Formula	Symmetry	System	measured	Functional	Result
monoclinic RuFeIr3	C2/m	-	-	PBEsol	length of lattice vector a 9.740 Å; b lattice parameter 2.694 Å; lattice constant c 10.18 Å; density 18.28 g cm⁻³; average nearest-neighbor distance 2.585 Å; lattice angle β of the conventional cell 93.59 degrees
orthorhombic Mo2N	Pmmn	-	-	r2SCAN	length of lattice vector a 2.887 Å; b lattice parameter 4.191 Å; lattice constant c 5.951 Å
Sr2CoO2Cl2	I4/mmm	Cu substituting for Co, 1 in 5	-	r2SCAN	length of lattice vector a 4.028 Å; lattice constant c 15.35 Å; average distance from the impurity site to the 4 nearest atoms 2.008 Å; lattice volume change on a per-atom basis 0.247 %
tetragonal Sc6GaN7	I4/mmm	C at the N position (CN) (site 1 of 4), x_C = 14.3%	-	r2SCAN	length of lattice vector a 3.191 Å; lattice constant c 31.20 Å; average distance from the impurity site to the 6 nearest atoms 2.246 Å; lattice volume change on a per-atom basis 1.805 %
rhombohedral SrTiO3	R-3c	-	-	PBEsol	length of lattice vector a 5.505 Å; lattice constant c 13.44 Å
orthorhombic SrMg2Ti2O7	Imm2	-	-	r2SCAN	length of lattice vector a 3.959 Å; b lattice parameter 16.52 Å; lattice constant c 4.071 Å
hexagonal Ti2Nb3Ge3	P63/mcm	-	-	r2SCAN	length of lattice vector a 7.621 Å; lattice constant c 5.175 Å
orthorhombic Hf5Ga	Cmmm	Li at the Ga position (LiGa), 1 of 6 replaced	-	r2SCAN	length of lattice vector a 4.363 Å; b lattice parameter 13.19 Å; lattice constant c 4.345 Å; average distance from the impurity site to the 12 nearest atoms 3.102 Å; lattice volume change on a per-atom basis 0.459 %
L12 Ni3Fe	Pm-3m	Pt substituting for Fe, 1 in 8	-	r2SCAN	length of lattice vector a 3.529 Å; average distance from the impurity site to the 12 nearest atoms 2.542 Å; lattice volume change on a per-atom basis 1.311 %
tetragonal NpAu2Si2	I4/mmm	-	a = 4.248, c = 10.221 Å (diffraction)	PBEsol	length of lattice vector a 4.156 Å; lattice constant c 10.35 Å; density 12.76 g cm⁻³; average nearest-neighbor distance 2.556 Å; separation of the closest pair of atoms 2.280 Å
tetragonal TiTe	P4/nmm	-	-	r²SCAN+D3(BJ)	length of lattice vector a 3.559 Å; lattice constant c 7.023 Å
hexagonal BaAu2Sn	P63/mmc	Pb at the Sn position (PbSn), 1 of 8 replaced	-	r2SCAN	length of lattice vector a 4.797 Å; lattice constant c 11.27 Å; average distance from the impurity site to the 6 nearest atoms 2.951 Å; lattice volume change on a per-atom basis 0.636 %
monoclinic Ga3AlP2Sb2	Pm	Ge at the Ga position (GeGa) (site 3 of 3), 1 of 12 replaced	-	r2SCAN	length of lattice vector a 6.712 Å; b lattice parameter 4.116 Å; lattice constant c 7.078 Å; average distance from the impurity site to the 4 nearest atoms 2.560 Å; lattice volume change on a per-atom basis 0.659 %
Ga3AlN4	P3m1	-	-	r2SCAN	length of lattice vector a 3.167 Å; lattice constant c 20.58 Å
fergusonite YNbO4	C2/c	Se substituting for Nb, 1 in 4	-	HSE06	length of lattice vector a 7.015 Å; b lattice parameter 11.02 Å; lattice constant c 5.056 Å; average distance from the impurity site to the 4 nearest atoms 1.784 Å; lattice volume change on a per-atom basis 0.178 %
A15 V3Al	-	As at the Al position (As_Al), 1 of 8 replaced	-	r2SCAN	length of lattice vector a 4.775 Å; average distance from the impurity site to the 12 nearest atoms 2.646 Å; lattice volume change on a per-atom basis -0.704 %
L21 ErAu2In	-	-	a = 6.864 Å (Heusler type, 298 K, cubic cell doubled relative to CsCl cell)	PBEsol	length of lattice vector a 6.887 Å; density 13.75 g cm⁻³; average nearest-neighbor distance 2.982 Å; separation of the closest pair of atoms 2.982 Å
monoclinic Hf2CoSi2	C2/m	-	-	r2SCAN	length of lattice vector a 9.766 Å; b lattice parameter 3.845 Å; lattice constant c 9.317 Å; density 10.21 g cm⁻³; average nearest-neighbor distance 2.438 Å; lattice angle β of the conventional cell 118.6 degrees
triclinic In4GaP2Sb3	P1	Zn at the In position (ZnIn) (site 1 of 4), 1 of 16 replaced	-	r2SCAN	length of lattice vector a 4.339 Å; b lattice parameter 6.181 Å; lattice constant c 11.60 Å; average distance from the impurity site to the 4 nearest atoms 2.498 Å; lattice volume change on a per-atom basis -1.501 %
trigonal Sc6IrTe2	P31m	Sn at the Ir position (SnIr), 1 of 6 replaced	-	r2SCAN	length of lattice vector a 7.746 Å; lattice constant c 3.868 Å; average distance from the impurity site to the 9 nearest atoms 2.923 Å; lattice volume change on a per-atom basis 0.952 %
monoclinic CuIn2S2Se2	C2	-	-	r2SCAN	length of lattice vector a 7.760 Å; b lattice parameter 11.43 Å; lattice constant c 5.505 Å
trigonal Bi2STeCl2	P3m1	-	-	r²SCAN+D3(BJ)	length of lattice vector a 4.145 Å; lattice constant c 12.31 Å
monoclinic RbAgSe3	C2/c	-	-	r2SCAN	length of lattice vector a 6.597 Å; b lattice parameter 12.24 Å; lattice constant c 7.857 Å
Sc2AuAl3	R-3m	In substituting for Au, 1 in 8	-	r2SCAN	length of lattice vector a 5.371 Å; lattice constant c 12.99 Å; average distance from the impurity site to the 6 nearest atoms 2.742 Å; lattice volume change on a per-atom basis 0.861 %
tetragonal Sr2CaLaIr	P4/mmm	Mn at the Ir position (MnIr), 1 of 6 replaced	-	r2SCAN	length of lattice vector a 6.107 Å; lattice constant c 5.542 Å; average distance from the impurity site to the 6 nearest atoms 3.074 Å; lattice volume change on a per-atom basis 2.054 %
rhombohedral MoInF6	R-3	W at the Mo position (WMo), 1 of 4 replaced	-	HSE06	length of lattice vector a 5.507 Å; lattice constant c 14.35 Å; average distance from the impurity site to the 6 nearest atoms 2.062 Å; lattice volume change on a per-atom basis -0.220 %
tetragonal Mg3Ag4Al	I4/mmm	Cd at the Mg position (CdMg) (14-fold site), 1 of 15 replaced	-	r2SCAN	length of lattice vector a 4.610 Å; lattice constant c 13.13 Å; average distance from the impurity site to the 14 nearest atoms 3.054 Å; lattice volume change on a per-atom basis 0.187 %
tetragonal CoAgCu6	P4/mmm	Fe at the Co position (FeCo), 1 of 4 replaced	-	PBEsol	length of lattice vector a 3.644 Å; lattice constant c 7.199 Å; average distance from the impurity site to the 12 nearest atoms 2.529 Å; lattice volume change on a per-atom basis 0.306 %
trigonal LiMn3S4F2	P-3m1	Sn at the Mn position (SnMn) (next to 3 F and 3 S), 1 of 9 replaced	-	r²SCAN+rVV10	length of lattice vector a 3.454 Å; lattice constant c 15.66 Å; average distance from the impurity site to the 6 nearest atoms 2.274 Å; lattice volume change on a per-atom basis 2.281 %
Mn3AlB4	Pmmm	-	-	PBEsol	length of lattice vector a 2.797 Å; b lattice parameter 2.915 Å; lattice constant c 8.100 Å
monoclinic Cu2ZnSiO4	C2/m	S at the O position (SO) (4-fold site), 1 of 16 replaced	-	r2SCAN	length of lattice vector a 11.52 Å; b lattice parameter 2.836 Å; lattice constant c 5.309 Å; average distance from the impurity site to the 4 nearest atoms 2.171 Å; lattice volume change on a per-atom basis 4.075 %
monoclinic CaHf2Ni9	C2/m	Pt at the Ni position (PtNi) (site 2 of 3), 1 of 27 replaced	-	r2SCAN	length of lattice vector a 8.421 Å; b lattice parameter 4.862 Å; lattice constant c 8.344 Å; average distance from the impurity site to the 6 nearest atoms 2.519 Å; lattice volume change on a per-atom basis 1.186 %